Computed values

* rhombohedral Au3IrI6 in R-3: r²SCAN+rVV10 atomic volume 31.6 A^3/atom
* cubic ErMg3 in Fm-3m: DFT-PBE atomic volume 24.2 A^3/atom
* cubic K2LaIO6 in Fm-3m: DFT-r2SCAN atomic volume 15.2 A^3/atom
* orthorhombic Rb2FeO3 in Ama2: r²SCAN+U atomic volume 19.1 A^3/atom
* mitrofanovite Pt3Te4: DFT-PBE atomic volume 24.7 A^3/atom [observed: volume 23.21 Å³/atom (diffraction)]
* rhombohedral ErIr2Si in R-3m: DFT-PBE atomic volume 16.8 A^3/atom
* trigonal TiVAs2 in P-3m1: DFT-PBEsol atomic volume 15.9 A^3/atom
* hexagonal ScMoB4 in P6/mmm: DFT-r2SCAN atomic volume 9.2 A^3/atom
* rhombohedral PbCrO3 in R-3: r²SCAN+rVV10 atomic volume 14.3 A^3/atom
* tetragonal Ti2As in I4/mmm: DFT-r2SCAN atomic volume 15.9 A^3/atom
* scheelite calcium tungsten oxide: DFT-PBE atomic volume 13.5 A^3/atom [observed: volume 13.02 Å³/atom (298 K, diffraction)]
* cubic HfV2Sn in Fm-3m: DFT-r2SCAN atomic volume 17.9 A^3/atom
* monoclinic CsGaCl4 (caesium tetrachlorogallate) in Cc: optB86b-vdW atomic volume 31.0 A^3/atom [observed: CsGaCl4 (Pnma): volume 32.73 Å³/atom (diffraction)]
* orthorhombic Cs2CuNbSe4 in Fddd: r²SCAN+rVV10 atomic volume 32.8 A^3/atom [observed: volume 33.39 Å³/atom (293 K, diffraction)]
* rhombohedral Pr2AlCrO6 in R-3: DFT-r2SCAN atomic volume 11.2 A^3/atom
* LiCdBO3 in P-6: r²SCANh atomic volume 10.8 A^3/atom [observed: volume 10.83 Å³/atom (diffraction)]